{"compound": "C40 chromium disilicide", "system": "-0.75% biaxial strain in the (0001) plane", "method": "SevenNet-0 (machine-learned potential)", "average volume per atom [Å³ per atom]": 12, "expt.": "unstrained CrSi2 (P6422): volume 12.02 Å³/atom (diffraction)"}
{"compound": "bismuth trioxide (Bi₂O₃)", "space_group": "P4̄b2", "method": "PBEsol", "average volume per atom [Å³ per atom]": 18, "expt.": "volume 16.88 Å³/atom (diffraction)"}